DFT results

rhombohedral boron nitride (BN) (R3m, No. 160) by r²SCAN → lowest zone-centre optic mode frequency (negative when imaginary) 294.9 cm-1, mean electronic dielectric constant ε∞ 4.470, long-wavelength refractive index n∞ averaged over polarisation directions 2.114, ne − no 0.018 [experimental value: BN (cubic, F-43m): refractive index = 2.12; BN (hexagonal layered (hBN), P63/mmc): size of the birefringence = 0.9 (single crystal, at 250 nm, optically negative, imaging spectroscopic ellipsometry); BN (zincblende, F-43m): electronic permittivity = 4.5]